* Rb₂AlF₅ (P4/mmm): DFT (r2SCAN) energy of formation -3.52 eV per atom
* La₅Si₃ (P6₃/mcm): DFT (r2SCAN) energy of formation -0.65 eV per atom
* SbAsSe₃ (P2₁/c): DFT (r2SCAN) energy of formation -0.20 eV per atom
* AcGaO₃ (Pm3̄m): DFT (r2SCAN) energy of formation -2.96 eV per atom
* Ti₂AlC MAX phase: DFT (r2SCAN) energy of formation -0.79 eV per atom
* PaOs (Pm3̄m): DFT (r2SCAN) energy of formation -0.15 eV per atom
* R-phase BiFeO₃: hybrid DFT (HSE06) energy of formation -1.42 eV per atom
* Sn₉(SCN)₇NSF₈ (Cm), spin polarization neglected: HSE06+D3 energy of formation -0.52 eV per atom
* LaSc₁₁Al₁₂N₂₄ (Pm): hybrid DFT (HSE06) energy of formation -1.55 eV per atom
* Hf₄CN (I4₁md): DFT (PBEsol) energy of formation -1.01 eV per atom
* Ga4AsP3 (P-43m): DFT (r2SCAN) energy of formation -0.50 eV per atom
* YMg₃₂Rh₃₁Si₃₂ (Cm): DFT (PBEsol) energy of formation -0.71 eV per atom
* ZrGa8C7 (R-3m): DFT (r2SCAN) energy of formation 0.26 eV per atom
* Bi23AuTe24Se24 (Cm): r2SCAN+rVV10 energy of formation -0.26 eV per atom
* Ba₂Ga₇Sn (P4mm): r2SCAN+rVV10 energy of formation -0.50 eV per atom
* CaZr4(PO4)6 (R-3): r2SCAN+rVV10 energy of formation -3.04 eV per atom
* La2Zn17 (R-3m): DFT (r2SCAN) energy of formation -0.30 eV per atom [measured: formation enthalpy = -473 kJ/mol (give or take 0.036, at 298 K, by solution calorimetry in tin)]
* FeGeSbO₆ (P3̄1c): r2SCAN+U energy of formation -1.70 eV per atom
* Ni3PdSi4 (P21/m): DFT (r2SCAN) energy of formation -0.46 eV per atom
* Al2MoO6 (P42/mnm): hybrid DFT (HSE06) energy of formation -2.52 eV per atom
* ReP3 (Pnma): DFT (r2SCAN) energy of formation -0.41 eV per atom
* Ti₂V₂C₃ (C2/m): DFT (r2SCAN) energy of formation -0.82 eV per atom
* CaGa₂Se₄ (Fddd): hybrid DFT (HSE06) energy of formation -1.15 eV per atom
* ThPdIn (P6̄2m): DFT (r2SCAN) energy of formation -0.81 eV per atom
* hexagonal TmMnO₃ (P6₃cm): DFT (r2SCAN) energy of formation -3.11 eV per atom
* CsPr2Ag3Te5 (Cmcm): r2SCAN+rVV10 energy of formation -1.07 eV per atom
* Ag₁₆Cu₈TcP₇Se₃₂ (P1): DFT (r2SCAN) energy of formation -0.17 eV per atom
* Zr₃Rh₅ (Cmcm): DFT (r2SCAN) energy of formation -0.86 eV per atom
* rock-salt CaTe (Fm-3m): DFT (r2SCAN) energy of formation -1.92 eV per atom [measured: formation enthalpy = -63 kcal/mol]
* CaAl₂Si₂ (P3̄m1): DFT (r2SCAN) energy of formation -0.36 eV per atom
* Zn₆GeSi₂Se₁₂ (I4̄2m): DFT (r2SCAN) energy of formation -0.67 eV per atom
* Bi8CuSi7O28 (P1): r2SCANh energy of formation -2.03 eV per atom